compound & space group & case & method & mean atomic volume [Å³/atom] & experimental value \\
\hline
MnNa$_{5}$O$_{2}$S & No. 123 & - & PBE & 19.7 & - \\
Zn4ReGa & F-43m & - & AM05 & 13.8 & - \\
cubic GaP & - & - & PBE & 20.8 & volume = 20.24 Å³/atom (diffraction) \\
ordered Ga$_{0.5}$Al$_{0.5}$N & No. 166 & at 12 GPa & PBEsol & 8.5 & - \\
Cd$_{7}$S$_{3}$Se$_{2}$Te$_{2}$ & No. 44 & +1% biaxial strain in the (010) plane & Stillinger-Weber (force field) & 28.4 & - \\
CdGd$_{5}$Pd$_{2}$ & No. 140 & - & PBE+U & 27.2 & - \\
B$_{4}$Cr$_{3}$Ga & No. 47 & - & PBE+rVV10L & 8.7 & - \\
Tl2MnF4 & P4122 & - & PBE+U & 20.7 & - \\
In2PAs & P3m1 & - & PET-OMat-S (machine-learned potential) & 28.0 & - \\
SnGe3 & P3m1 & - & PBE & 26.9 & - \\
AlInNSb & No. 160 & -0.75% uniaxial strain along [1-100] & PBE & 22.2 & - \\
Zn2Al5 & C2/m & +1.5% biaxial strain in the (001) plane & MACE-MPA-0 (machine-learned potential) & 16.4 & - \\